{"formula": "PtPd2NiGe4", "sg": "Pm", "case": "-1.5% biaxial strain in the (001) plane", "xc": "DFT-r2SCAN", "volume [Å³ per atom]": 15.3}
{"formula": "Mg2ZnO3", "sg": "P-6m2, #187", "xc": "DFT-r2SCAN", "volume [Å³ per atom]": 11.1}
{"formula": "orthorhombic tridymite (silica)", "sg": "C222_1, #20", "case": "+1.5% strain applied along the [010] axis", "xc": "non-SCC DFTB (tight binding)", "volume [Å³ per atom]": 14.0, "observed": "unstrained SiO2 (C2221): volume 15.08 Å³/atom (diffraction)"}
{"formula": "PdNi3Si4", "sg": "Pm", "case": "+2.4% uniaxial strain along [001]", "xc": "PET-OMat-S (machine-learned potential)", "volume [Å³ per atom]": 12.9}
{"formula": "VFeN2", "sg": "P-4m2", "xc": "PET-OMat-S (machine-learned potential)", "volume [Å³ per atom]": 10.2}
{"formula": "In3GaAl2Sb6", "sg": "Cm, #8", "case": "+1.6% isotropic strain within the (100) plane", "xc": "PET-OMAD-S+D3(BJ) (machine-learned potential)", "volume [Å³ per atom]": 31.2}
{"formula": "TiZr3O8", "sg": "I4/mmm", "case": "at 4 GPa", "xc": "PET-MAD-S 1.6+D3(BJ) (machine-learned potential)", "volume [Å³ per atom]": 10.3}
{"formula": "Ta2CN", "sg": "P3m1, #156", "xc": "r2SCAN+D3(BJ)-ATM", "volume [Å³ per atom]": 13.4}
{"formula": "PbHg4SeTe4", "sg": "R3m, #160", "xc": "DFT-PBEsol", "volume [Å³ per atom]": 35.5}
{"formula": "brookite titanium dioxide", "sg": "Pbca, #61", "case": "-1.5% isotropic strain within the (001) plane", "xc": "PET-OMat-S (machine-learned potential)", "volume [Å³ per atom]": 10.9, "observed": "unstrained TiO2 (Pbca): volume 10.72 Å³/atom (diffraction)"}
{"formula": "In2Al2PAs3", "sg": "R3m, #160", "xc": "DFT (LDA)", "volume [Å³ per atom]": 24.3}
{"formula": "germanium dioxide", "sg": "P6_3/mmc, #194", "xc": "DFT-PBEsol", "volume [Å³ per atom]": 21.5, "observed": "GeO2 (P42/mnm): volume 9.23 Å³/atom (diffraction)"}
{"formula": "Mo2S3Se", "sg": "P21/m", "case": "+1.2% biaxial strain in the (001) plane", "xc": "r2SCAN+D3(BJ)", "volume [Å³ per atom]": 18.9}
{"formula": "Rb2Cu2Cl3Br3", "sg": "Cm, #8", "xc": "DFT (LDA)", "remark": "doubtful", "volume [Å³ per atom]": 23.2}
{"formula": "yttrium trialuminide", "sg": "Fm-3m, #225", "xc": "WC", "volume [Å³ per atom]": 19.5}
{"formula": "Bi2Sc4InGaN8", "sg": "Cmmm", "xc": "SevenNet-0 (machine-learned potential)", "volume [Å³ per atom]": 12.8}
{"formula": "CuAlCr4S8", "sg": "F-43m, #216", "case": "external pressure of 12 GPa", "xc": "DFT-PBE", "volume [Å³ per atom]": 15.9}
{"formula": "Sc2Ge2Te5", "sg": "P3m1, #156", "xc": "DFT (LDA)", "volume [Å³ per atom]": 27.1}
{"formula": "SrAuBi", "sg": "P6_3/mmc, #194", "xc": "DFT-PBE", "volume [Å³ per atom]": 30.8, "observed": "volume 28.80 Å³/atom (diffraction)"}
{"formula": "rhombohedral antimony selenide", "sg": "R-3m, #166", "xc": "PBE+D3(BJ)", "volume [Å³ per atom]": 26.2, "observed": "Sb2Se3 (Pnma): volume 27.09 Å³/atom (diffraction)"}
{"formula": "WMoSSe3", "sg": "P3m1, #156", "xc": "PBE+D3(BJ)", "volume [Å³ per atom]": 19.1}
{"formula": "ZrNbSi2", "sg": "Pmmm, #47", "case": "external pressure of 5 GPa", "xc": "DFT-PBE", "volume [Å³ per atom]": 16.4}
{"formula": "Si4CGe3", "sg": "Amm2, #38", "case": "-1.6% strain applied along the [010] axis", "xc": "PBE+D3(BJ)", "volume [Å³ per atom]": 18.1}
{"formula": "TiGeO4", "sg": "Cmmm, #65", "xc": "PET-MAD-S 1.6 (machine-learned potential)", "volume [Å³ per atom]": 9.9}
{"formula": "Ga3Al3N5P", "sg": "P3m1, #156", "xc": "DFT-PBE", "volume [Å³ per atom]": 12.5}
{"formula": "Ru2TiAl3", "sg": "Pmmm", "xc": "PET-OMat-S (machine-learned potential)", "volume [Å³ per atom]": 14.5}
{"formula": "Ga2BAs3", "sg": "P3m1, #156", "xc": "DFT-PBE", "volume [Å³ per atom]": 20.4}
{"formula": "InAuSe", "sg": "Cmme, #67", "xc": "PBE+D3(BJ)", "remark": "doubtful: it relaxed to a cell whose proportions differ from the given one's by over 8%", "volume [Å³ per atom]": 32.2}
{"formula": "Ag6GeWS8", "sg": "Pm, #6", "xc": "DFT-PBEsol", "volume [Å³ per atom]": 21.8}
{"formula": "TaVO5", "sg": "I4mm, #107", "case": "external pressure of 8 GPa", "xc": "DFT-PBE", "volume [Å³ per atom]": 16.3, "observed": "TaVO5 (Pnma) at ambient pressure: volume 16.19 Å³/atom (diffraction)"}
{"formula": "cubic germanium monosulfide", "sg": "Fm-3m, #225", "xc": "SCAN", "volume [Å³ per atom]": 19.5, "observed": "GeS (Pnma): volume 20.48 Å³/atom (diffraction)"}
{"formula": "barium zinc oxysulfide", "sg": "Cmcm, #63", "case": "-1% strain applied along the [100] axis", "xc": "DFT-PBEsol", "volume [Å³ per atom]": 18.9, "observed": "unstrained BaZnOS (Cmcm): volume 19.47 Å³/atom (240 K, diffraction)"}